YWC2 (No. 62); DFT-r2SCAN; ρ_calc: 9.46 g cm⁻³; ΔE vs. competing phases: 6 meV/atom; cohesive energy per atom: 7.21 eV atom⁻¹; total density of states (TDOS) at E_F: 0.28 per eV per atom
Ni4Ta2O9 (0001) surface (No. 165); BEEF-vdW, on RPBE's structures; E_ads(H) from BEEF-vdW: 0.11 eV; E_ads(O) from BEEF-vdW: 2.41 eV; BEEF-vdW adsorption energy of H relative to that of O: -2.31 eV
Ti6Pd7Al16 (331) surface (No. 225); DFT-r2SCAN; surface energy σ: 1.72 J/m2
BiP5 (No. 11); r²SCAN+rVV10; volume per atom: 21.7 Å³/atom
Ba4Ti4O11 (No. 123); DFT-r2SCAN; ρ_calc: 5.91 g cm⁻³; ΔE vs. competing phases: 26 meV/atom; cohesive energy per atom: 6.34 eV atom⁻¹; total density of states (TDOS) at E_F: 0.28 per eV per atom
NiS2O6F2 (R-3); r²SCAN+U+rVV10; interlayer slip barrier per unit area: 5.07 meV/Å^2
Hg2GeSe4 (No. 82); DFT-HSE06; theoretical bandgap: 1.24 eV; vs experiment: optical gap = 1.17 eV (at an unstated temperature, by diffuse reflectance)
Na2NiH4 (No. 139); DFT-PBEsol; net magnetic moment μ: 0.00 Bohr magnetons per atom
ordered Cd0.2Zn0.8O (No. 9); DFT-r2SCAN; ΔH_f: -1.53 eV atom⁻¹
RuMo2Se4 (No. 2); r²SCAN+rVV10; theoretical minimum vertical gap between the valence and conduction bands: 0.55 eV; vs experiment: RuMo2Se4 (Chevrel phase, R-3): band gap = 1.3 eV
ordered Ga1.875Al0.125TeSe4 (No. 82); HSEsol; theoretical bandgap: 2.19 eV
Bi3InTe6 (No. 8); r²SCAN+rVV10; net magnetic moment μ: 0.00 Bohr magnetons per atom